Calculated properties

## Nb4Ta3Mo2 intermetallic (P-3m1, #164), at 8 GPa
r2SCAN results
change in cell volume: -3.606 %

## ordered GaTe0.25Se0.25S0.5, ultrathin sheet, +0.75% uniaxial strain along a shortest lattice vector
MS2 results
orientationally averaged effective hole mass (harmonic average): 0.229 mₑ

## Zn2Sb2O7 (C2/m, #12), +2.4% uniaxial strain along [001], other dimensions held
GW (G0W0@HSE06) results
calculated smallest valence-to-conduction band gap at the same k-point: 4.381 eV

## ordered Sr2Sn0.75Ge0.25P2 (P1, #1)
r²SCANh results
calculated VBM–CBM gap: 1.13 eV

## C10H12N2O8S2 (P-1, #2), +2% biaxial strain in the (001) plane
r²SCAN+D3(BJ) results
volume: 10.3 Å3/atom
expt.: unstrained C10H12N2O8S2 (P-1): volume = 10.53 Å³/atom (diffraction)

## Hf3SSe3Te2 (Cm, #8)
rev-vdW-DF2 results
ΔE_f: -1.23 eV per atom

## RhAl2Cu2 intermetallic (P4/m, #83), -1% biaxial strain in the (001) plane
PBEsol results
calculated VBM–CBM gap: 0.00 eV

## BaCo3Ni2 intermetallic (P6/mmm, #191)
PBEsol results
remark: without LO-TO splitting
maximum zone-center phonon frequency (no LO-TO splitting): 246 cm-1

## ordered SrMgSi0.5Ge0.5 (Ima2, #46)
vdW-DF-cx results
remark: doubtful: it includes the strain energy of another functional's geometry
ΔE_f: -0.53 eV per atom

## Hf5Ru (P4/mmm), on the lattice of Nb5Ru
BEEF-vdW results
electronic DOS in a window of about ±0.2 eV centered on the Fermi energy: 1.256 states/eV per atom

## Cr2RhPt intermetallic (Cmmm, #65), on the lattice of V2RhPt
r2SCAN results
electronic DOS in a window of about ±0.2 eV centered on the Fermi energy: 1.111 states/eV per atom
average Fermi velocity: 3.746 10⁵ m/s
spin polarization around the Fermi energy: 42.24 %
Voigt–Reuss–Hill shear modulus: 110.2 GPa
E_VRH: 273.9 GPa
largest atomic spin magnetic moment: 2.943 μ_B

## ordered Mn2Ga0.5Al0.5N (P-6m2, #187)
HSE06 results
calculated VBM–CBM gap: 0.00 eV

## ordered CdS0.5Se0.25Te0.25 (P3m1, #156), -1% uniaxial strain along [0001]
LDA results
volume: 27.3 Å3/atom

## half-Heusler ZrPdPb
EAM (force field) results
incompressibility: 85 GPa

## Mn2NiGa3 (P4/mmm)
PBEsol results
ΔE_f: -0.24 eV per atom

## Rh2AgGe (Fm-3m)
vdW-DF3-opt2 results
electronic DOS in a window of about ±0.2 eV centered on the Fermi energy: 0.420 states/eV per atom
average Fermi velocity: 4.857 10⁵ m/s
Voigt–Reuss–Hill shear modulus: 14.24 GPa
E_VRH: 41.70 GPa
elastic stiffness c11: 244.0 GPa
elastic stiffness c12: 168.1 GPa